{"formula": "TiAl4", "sg": "R-3m", "case": "(11-20) surface, 7.3 Å film", "xc": "r²SCAN", "remark": "doubtful", "density of states within about 0.2 eV of the Fermi level [states/eV per atom]": 0.500}
{"formula": "(100) orthorhombic NiHfGeSi surface", "sg": "Pmn2₁, No. 31", "case": "5.8 Å film", "xc": "LDA", "remark": "doubtful: it includes the strain energy of another functional's geometry", "surface energy [J/m²]": 1.62}
{"formula": "rhombohedral Sn₂CuAu", "sg": "R3, No. 146", "case": "neutral copper vacancy (V_Cu) (site 2 of 3), 24-atom cell, from the pure elements", "xc": "PET-MAD-S 1.6 (machine-learned potential)", "defect formation energy [eV]": 0.36}
{"formula": "monoclinic Al₂CuAg", "sg": "P2/m, No. 10", "case": "neutral copper vacancy (V_Cu), 32-atom cell, from the pure elements", "xc": "PBEsol", "remark": "doubtful: it includes the strain energy of another functional's geometry", "defect formation energy [eV]": 0.79}
{"formula": "orthorhombic TiO₂", "sg": "Pnma, No. 62", "experiment": "TiO2 (P42/mnm): volume 10.41 Å³/atom (diffraction)", "xc": "Buckingham (force field)", "remark": "doubtful: it relaxed to a cell whose proportions differ from the given one's by over 8%", "volume [Å³ per atom]": 17.1}
{"formula": "TaW", "sg": "Cmmm", "case": "(010) surface, 13.9 Å film", "xc": "PBE", "density of states within about 0.2 eV of the Fermi level [states/eV per atom]": 0.850}
{"formula": "monoclinic Y₂GeSiO₇", "sg": "Cm, No. 8", "xc": "PBEsol", "energy of formation [eV per atom]": -3.02}
{"formula": "(100) orthorhombic Bi₂Se₃ surface", "sg": "Pnma, No. 62", "case": "17.5 Å film", "xc": "LDA", "surface energy [J/m²]": 0.23}
{"formula": "rhombohedral Cd₂GeSiO₆", "sg": "R3, No. 146", "case": "neutral cadmium self-interstitial (Cdᵢ), 40-atom cell", "xc": "r²SCAN", "largest shift of a host atom [Å]": 0.383}
{"formula": "(010) orthorhombic Ga₂AlAs₃ surface", "sg": "Cmc2₁, No. 36", "case": "10.4 Å film", "xc": "LDA", "remark": "doubtful: it includes the strain energy of another functional's geometry", "surface energy [J/m²]": 0.72}
{"formula": "orthorhombic NiPtGeSi", "sg": "Pmn2₁, No. 31", "xc": "PBE", "volume [Å³ per atom]": 14.7}
{"formula": "rhombohedral YI₃", "sg": "R-3, No. 148", "xc": "HSE06@PBE", "calculated band gap [eV]": 3.76}
{"formula": "pyrite-type PdS2", "sg": "Pa-3", "xc": "PBE", "density of states within about 0.4 eV of the Fermi level [states/eV per atom]": 0.589}
{"formula": "(11-20) rhombohedral Zn₃Mg₂S₅ surface", "sg": "R3m, No. 160", "case": "3.9 Å film", "xc": "r²SCAN", "electron affinity [eV]": 2.97}
{"formula": "Ge7Si", "sg": "R3m", "case": "neutral Ge vacancy (site 2 of 7), 32-atom cell, Ge-rich", "xc": "PBEsol", "remark": "doubtful", "defect formation energy [eV]": 2.16}
{"formula": "tetragonal Ge₂CO₂", "sg": "I-4m2, No. 119", "case": "2D sheet, 3 layers", "xc": "SCAN", "electron affinity [eV]": 5.78}